First-principles data

## orthorhombic HfTiO4 (hafnium titanate) [Cmmm, orthorhombic]
SevenNet-l3i5+D3(BJ) (machine-learned potential) results
volume: 12 Å³ per atom

## rhombohedral InBN2 [R3m, rhombohedral]
PET-OMAD-S (machine-learned potential) results
lowest optical phonon at the zone centre (negative if imaginary): 192.8 cm⁻¹

## NaLi2CuO2 [I4mm]
PBEsol results
formation energy: -1.4 eV per atom

## hexagonal GaBNP [P-6m2, hexagonal]
PBE+D3(BJ) results
volume: 15 Å³ per atom

## bixbyite vanadium sesquioxide
PBEsol results
density of states within about 0.4 eV of the Fermi level: 0.702 states/eV per atom
spin polarisation near the Fermi level: 94.98 %
largest spin moment on one atom: 1.939 μB
experimental value: ordered moment = 0.4 μB (cubic bixbyite, for V, 4 K, neutron powder diffraction)

## γ-indium monoselenide [R3m, rhombohedral], +3% uniaxial strain along [0001]
r2SCAN+D3(BJ)-ATM results
volume: 30 Å³ per atom

## tetragonal Ba2SrTi3O9 [P4mm, tetragonal], -2.4% biaxial strain in the (001) plane
revPBE results
volume: 14 Å³ per atom

## Ca2AlNbO6 [P4/mmm]
PBE results
volume: 12 Å³ per atom

## cubic HfNF [F-43m, cubic], -1.2% uniaxial strain along [111]
PBE results
energy relative to the unstrained cell: 0.504 meV/atom
uniaxial stress, positive in tension: -1.147 GPa

## SrPbTi2O6 [Amm2]
PBE results
remark: doubtful
electron effective mass: 0.77 electron masses

## tetragonal LaTaO4 (lanthanum tantalate) [P4/mmm, tetragonal], on the lattice of LuTaO4
PBEsol results
mean distance to the nearest neighbour: 2.129 Å
mean distance from the La site to its 4 nearest neighbours: 2.306 Å

## VWCAs [R3m]
PBE results
density of states within about 0.2 eV of the Fermi level: 0.607 states/eV per atom
mean Fermi velocity: 3.036 10⁵ m/s
Drude plasma energy (mean over directions): 3.685 eV
Drude plasma energy (in the basal plane): 3.620 eV
Drude plasma energy (along c): 3.813 eV
resistivity times mean free path, ρλ (mean over directions): 12.94 10⁻¹⁶ Ω m²